| Formula | Symmetry | Theory | Average volume per atom [A^3/atom] | expt. |
|---|---|---|---|---|
| CsSc<sub>8</sub>Te<sub>10</sub> | Pmm2, orthorhombic | r2SCAN | 31.1 | - |
| HfTaC<sub>2</sub> | R-3m, rhombohedral | r2SCAN | 11.7 | - |
| Sc<sub>3</sub>Ge<sub>6</sub>SbTe<sub>12</sub> | P-1, triclinic | r2SCAN+rVV10 | 29.0 | - |
| Rb2CeS3 | C2/m | r2SCAN+rVV10 | 30.0 | - |
| W2AlC | P-6m2 | r2SCAN | 13.1 | - |
| Tl<sub>2</sub>BaLa<sub>2</sub>O<sub>7</sub> | P4<sub>2</sub>/mnm, tetragonal | r2SCAN | 16.4 | - |
| CuZnVO<sub>4</sub> | Imma, orthorhombic | r2SCAN+U | 10.5 | - |
| Cs<sub>2</sub>TiTeS<sub>2</sub> | C2/m, monoclinic | r2SCAN | 39.5 | - |
| Yb<sub>2</sub>NiCdSn<sub>2</sub> | Pmc2<sub>1</sub>, orthorhombic | r2SCAN | 22.8 | - |
| Li<sub>2</sub>NbPN<sub>4</sub> | Pc, monoclinic | r2SCAN | 11.3 | - |
| BeF<sub>2</sub> | P-1, triclinic | r2SCAN+rVV10 | 13.8 | BeF2 (P6222): volume = 12.43 Å³/atom (diffraction) |
| Hf<sub>3</sub>RuSi<sub>3</sub> | Cmcm, orthorhombic | r2SCAN | 16.4 | - |
| Mn6Ge2B | Fm-3m | r2SCAN | 13.6 | - |
| TiW7 | P4/mmm | r2SCAN | 15.8 | - |
| ordered Hf<sub>0.2</sub>Ti<sub>0.8</sub>N | R-3m, rhombohedral | r2SCAN | 9.9 | - |
| Ba<sub>2</sub>CuO(PO<sub>4</sub>) | Pbcm, orthorhombic | r2SCAN | 16.9 | - |